Computed values

compound & symmetry & case & method & remark & result & lab value \\
\hline
(010)-oriented monoclinic TaAlO4 surface & No. 15 & 15.0 Å slab & HSE06@PBE & - & ionization potential (IP) 8.22 eV & - \\
monoclinic ZrHfS3Te & No. 8 & isolated sheet, 2-layer stack & r2SCAN+D3(BJ) & - & average distance from each atom to its closest neighbor 2.600 Å; out-of-plane distance between the outermost atoms 9.622 Å; mean layer spacing 6.303 Å & - \\
trigonal Pd2Pt & No. 164 & - & DFT-PBE & doubtful & density of states N(E) averaged over approximately E_F ± 0.4 eV 1.594 states/eV per atom & - \\
beta-GaSe & - & isolated sheet, 3-layer stack & PBE0@PBE & - & computed bandgap energy 2.63 eV & GaSe (P63/mmc): band gap = 3.5 eV (film, doped, 1 layer, 77 K, scanning tunnelling spectroscopy) \\
(10-10)-oriented trigonal InSc2N3 surface & No. 164 & 5.6 Å slab & DFT-PBEsol & - & ionization potential (IP) 3.95 eV & - \\
pyrite PdSe2 & - & - & MACE-MPA-0 (machine-learned potential) & - & ΔE_f -0.28 eV atom⁻¹ & - \\
(110)-oriented rutile-type SiO2 surface & - & 8.9 Å slab & SevenNet-l3i5 (machine-learned potential) & - & γ_surf 1.27 J/m^2 & SiO2 (amorphous): mean surface energy = 0.259 J/m² (296 K, heat of solution) \\
(110)-oriented tetragonal AlGaAu surface & No. 99 & 12.9 Å slab & optB88-vdW & doubtful: it includes the strain energy of another functional's geometry & γ_surf 0.68 J/m^2 & - \\
(010)-oriented orthorhombic PdPtSi2 surface & No. 31 & 16.7 Å slab & DFT-PBEsol & - & density of states N(E) averaged over approximately E_F ± 0.2 eV 0.363 states/eV per atom & - \\
trigonal MoTaSe2Te2 & No. 156 & point defect I_Te (next to 3 Ta), substitution level 1/8 & r2SCAN+D3(BJ) & - & density of states N(E) averaged over approximately E_F ± 0.4 eV 0.243 states/eV per atom & - \\
monoclinic Ga6Al2PAs7 & No. 8 & - & DFT-PBE & - & conduction-band effective mass 0.04 m_0 & - \\
TiNbRu2 & P4/mmm & (110) surface, 4.4 Å film & DFT (LDA) & - & vacuum work function 4.23 eV & - \\
(001)-oriented rutile-type PdF2 surface & - & 8.7 Å slab & DFT-PBEsol & - & average distance from each atom to its closest neighbor 2.028 Å; geometric slab thickness excluding atomic radii 6.740 Å; shortest nearest-neighbor distance 1.990 Å & - \\
monoclinic ordered Sn0.5Ge0.5Se & No. 11 & isolated sheet, 2-layer stack & DFT (LDA) & - & ionization potential (IP) 5.01 eV & - \\
W3MoB8 & P3m1 & neutral B vacancy (site 8 of 8), 48-atom cell & DFT-PBEsol & - & mean outward relaxation of the nearest neighbours around the defect -0.060 Å; largest displacement of a host atom 0.060 Å & - \\
antifluorite Li2Se & Fm-3m & (110) surface, 8.5 Å film & HSE06@PBE & - & computed bandgap energy 3.98 eV & - \\